First-principles data

crystal & symmetry & case & functional & atomic volume [Å³ per atom] & experimental value \\
\hline
Hf3ZrO8 & P-4m2 & -3% biaxial strain in the (001) plane & SevenNet-l3i5 (machine-learned potential) & 10.9 & - \\
Rb$_2$Sn$_3$Te$_5$ & C2/m & - & PET-MAD-S 1.6 (machine-learned potential) & 39.2 & - \\
BaSrZr2O6 & Pmma & Pmma order with 67% unlike pairs & rigid-ion Morse (force field) & 14.5 & - \\
C$_2$H$_4$O$_2$SSe & Pc & at a pressure of 6 GPa & rVV10 & 9.6 & C2H4O2SSe (Pc) at ambient pressure: volume 11.87 Å³/atom (173 K, diffraction) \\
Cu$_2$CrCl$_6$ & R3 & - & optPBE-vdW & 22.2 & - \\
ordered Hf$_{1.5}$Zr$_{0.5}$BiAs & P3m1 & - & r²SCAN+SOC & 22.5 & - \\
Ir3Se4 & R-3m & - & rev-vdW-DF2 & 20.1 & - \\
C$_{24}$H$_{12}$B$_2$N$_4$S$_4$ & P$\bar{1}$ & at a pressure of 2 GPa & rVV10 & 10.9 & C24H12B2N4S4 (P-1) at ambient pressure: volume 12.53 Å³/atom (173 K, diffraction) \\
Au$_6$InSb & Pmm2 & - & r2SCAN & 18.9 & - \\
Sc$_4$PtInAlGa & R3m & - & r2SCAN & 19.7 & - \\
BaCu$_2$Se$_2$ & Pnma & +3% (001) biaxial strain & CHGNet 0.3.0 (machine-learned potential) & 22.7 & unstrained BaCu2Se2 (Pnma): volume 21.75 Å³/atom (diffraction) \\
SnZrSSe$_3$ & P2$_1$/m & - & HSE06+D3 & 25.7 & - \\
LaTeO & Cmce & - & SevenNet-l3i5 (machine-learned potential) & 23.7 & - \\
Sc$_2$FeGa$_4$Sn$_2$ & I4/mmm & +1.5% (001) biaxial strain & PBEsol & 18.9 & - \\
ZrNb$_2$Mn & P4/mmm & +4.5% strain applied along the [110] axis & r2SCAN & 17.4 & - \\
Nb$_2$Ge$_3$ & C2/m & - & r2SCAN & 16.6 & - \\
Ba$_9$Ge$_4$O & I4/m & - & PBEsol & 34.9 & - \\
LiTiPtGa & F$\bar{4}$3m & - & PBEsol & 13.9 & - \\
NiPtGe$_2$ & P2$_1$/m & - & r2SCAN & 14.6 & - \\
ordered Zn$_{0.2}$Hg$_{0.8}$Se$_{0.4}$Te$_{0.6}$ & I$\bar{4}$m2 & +0.5% (001) biaxial strain & SOGGA & 30.6 & - \\
Ge4SSe3 & Pm & -2% uniaxial strain along [010] & rev-vdW-DF2 & 22.9 & - \\
NbW$_3$SSe$_7$ & P3m1 & at a pressure of 3 GPa & r²SCAN+D3(BJ) & 19.5 & - \\
SrCd$_2$Au$_2$Al$_2$ & R$\bar{3}$m & - & r2SCAN & 22.4 & - \\
ordered In$_{0.3}$Ga$_{0.1}$Al$_{0.6}$As$_{0.6}$Sb$_{0.4}$ & C2 & +1% strain applied along the [100] axis & PET-OMAD-S (machine-learned potential) & 27.0 & - \\
ordered GaSe$_{0.5}$S$_{0.5}$ & P2$_1$/m & - & PET-OMAD-S+D3(BJ) (machine-learned potential) & 21.7 & - \\
MnP-type VS & - & +1.6% strain applied along the [100] axis & SevenNet-l3i5 (machine-learned potential) & 13.7 & unstrained VS (Pnma): volume 14.11 Å³/atom (diffraction) \\
Ti2P & Pnma & - & PBEsol & 14.3 & Ti2P (P-62m): volume 14.75 Å³/atom (diffraction) \\
ordered MoOI$_{0.5}$Cl$_{3.5}$ & P1 & - & rev-vdW-DF2 & 24.1 & - \\
Bi$_3$SbSe$_2$Te$_4$ & Pm & +1% (010) biaxial strain & r²SCAN+D3(BJ) & 33.0 & - \\
SrAuAl & Pnma & - & MACE-MPA-0 (machine-learned potential) & 24.1 & - \\
Mo2Ru3 & P3m1 & at 12 GPa & MACE-MPA-0 (machine-learned potential) & 14.1 & - \\
La$_8$Zn$_6$AlTl & Fmm2 & - & PBEsol & 27.0 & - \\